We ran G₀W₀@r2SCAN on zinc blende BeS and found that its calculated G0W0+SOC direct band gap is 7.59 eV and its calculated G0W0+SOC direct–fundamental gap difference is 2.70 eV.
We ran HSE06 on triclinic Sc2Si2O7 (P-1, no. 2) and found that its calculated lowest direct bandgap is 5.97 eV.
We ran r2SCAN+rVV10 on orthorhombic Ra2Ba2O(O2)3 (Cmmm, no. 65) and found that its modulus of rigidity (G) is 37 GPa and its E-modulus is 95 GPa.
When trigonal Ga2Ti49O25 (P3m1, no. 156) is calculated with r²SCAN, the calculated electronic band gap is 0.00 eV.
When NbAg (Cmme) is calculated with r²SCAN, the cell volume per atom is 17.6 Å3/atom.
When the (11-20) surface of HfNbMoN3 (R3) is calculated with r²SCAN, the E_surf is 2.78 J/m2.
When orthorhombic Ho2Ni2Al (Immm, no. 71) is calculated with r²SCAN, the enthalpy of formation is -0.57 eV/atom.
We ran r²SCAN on a neutral Ag vacancy in hexagonal Rb5AgP2 (P63/mmc, no. 194) (Ag-rich) and found that its ΔE_f is 1.44 eV.
We ran r²SCAN on Mg8IrAu7Sn8 (F-43m) and found that its D_calc is 8.53 g/cm3, its signed distance to the hull of all other phases (positive above) is -3 meV per atom, its E_coh is 3.42 eV/atom and its DOS at the Fermi level is 0.34 per eV per atom.
We ran r2SCAN+rVV10 on cubic La27BiAs26 (Pm-3m, no. 221) and found that its magnetization M is 0.00 μB/atom.
When Cu2S (I4132) is calculated with r²SCAN, the enthalpy of formation is -0.15 eV/atom. As measured, Cu2S (α) has a formation enthalpy of -81.3 kJ/mol (298.15 K).
We ran r2SCAN+rVV10 on PtBiSb (P213) and found that its enthalpy of formation is -0.39 eV/atom.
We ran r2SCAN+U on triclinic NiHf11O24 (P-1, no. 2) and found that its modulus of rigidity (G) is 98 GPa and its E-modulus is 257 GPa.
When orthorhombic Co2AlGe (Pmma, no. 51) is calculated with r²SCAN, the cell volume per atom is 11.6 Å3/atom.
When a (031) slab of orthorhombic Co2WN3 (Imm2, no. 44) is calculated with r²SCAN, the E_surf is 1.34 J/m2.
We ran r2SCAN+rVV10 on ZrCo (Cmcm) and found that its modulus of rigidity (G) is 42 GPa and its E-modulus is 115 GPa. In the lab, ZrCo (Pm-3m) shows a shear modulus of 49.2 GPa (polycrystal, 296 K, ultrasonic) and a Young's modulus of 132 GPa (polycrystal, 296 K, ultrasonic).